crystal; symmetry; system; theory; remark; result; experiment
InAgAuNi; I-4m2; -; AM05; -; volume 15.9 Å³/atom; -
Na3AsS4; Pmn21; -; PET-OMAD-S+D3(BJ) (machine-learned potential); -; volume 25.6 Å³/atom; -
InCuBeSe3; Cm; -; GGA-PBEsol; -; electron effective mass 0.08 m_e; -
CsCl-type PdSc; -; -; GGA-PBEsol; -; bulk modulus 124 GPa; -
PtCu2Al; I-4m2; -; r²SCAN; -; bulk modulus 184 GPa; -
ScCsS2; P63/mmc; -; GGA-PBEsol; -; calculated smallest direct gap 2.469 eV; -
BaPbLu4O8; Amm2; -; GGA-PBEsol; -; "lowest optical phonon at the zone centre (negative if imaginary) 22.61 cm⁻¹; mean electronic relative permittivity 5.012; long-wavelength refractive index (mean over directions) 2.239"; -
antiperovskite Mg3NBi; -; at 15 GPa; GAM; doubtful: the gap is so narrow that the bands may be crossed or inverted; calculated band gap 0.09 eV; -
Ga2Zn3Se6; R3; -1% uniaxial strain along [0001]; PET-OMAD-S (machine-learned potential); -; volume 23.2 Å³/atom; -
Sn3Sb2Se6; P-31m; -; PET-OMAD-S (machine-learned potential); -; bulk modulus 42 GPa; -
RbAuS2; P4/mbm; -; BEEF-vdW; -; bulk modulus 23 GPa; -
SbLaO3; R3m; -; HSE; -; highest zone-centre vibration of the computed cell 715.7 cm⁻¹; -
AgNaO2; C2/c; -; r²SCAN; -; "density 4.562 g/cm³; mean distance to the nearest neighbour 2.092 Å; lattice constant a 6.222 Å; lattice constant b 7.082 Å; lattice constant c 5.745 Å; β of the conventional cell 110.5 °"; -
KFeF6; R-3m; -; r2SCAN+SOC; -; "largest spin moment on one atom 2.472 μB; largest orbital moment on one atom, in size 0.002 μB"; -
Ag3Pt5; Cmmm; -; PET-OMat-S (machine-learned potential); -; formation energy 0.03 eV/atom; -
PtNb7; I4/mmm; -; r2SCAN+SOC; -; formation energy -0.22 eV/atom; -
CuCoHf2Ge2; P3m1; -; HSE; -; formation energy -0.55 eV/atom; -
ZnAuMg2Ba; I4mm; -; PET-MAD-S 1.6 (machine-learned potential); -; volume 25.6 Å³/atom; -
PbGe5Si2; Pmm2; -; HSE; -; volume 24.0 Å³/atom; -
hexagonal FeGe; -; -2.4% uniaxial strain along [1-100]; r²SCAN; -; magnetic moment 1.09 μB/atom; unstrained FeGe (cubic B20, P213): saturation moment per atom = 0.5 μB
TiSe; P63/mmc; -1% uniaxial strain along [0001]; PBEsol+D3(BJ); -; lowest optical phonon at the zone centre (negative if imaginary) 187.3 cm⁻¹; -
ScLiCs2Cl6; P-3m1; on the lattice of Cs2LiAlCl6; HSEsol; -; calculated smallest direct gap 5.418 eV; -
GaPdIr2; P4/mmm; -; r²SCAN; -; lowest optical phonon at the zone centre (negative if imaginary) 16.38 cm⁻¹; -
Sn5Se3Te2; Immm; -; WC; -; volume 28.9 Å³/atom; -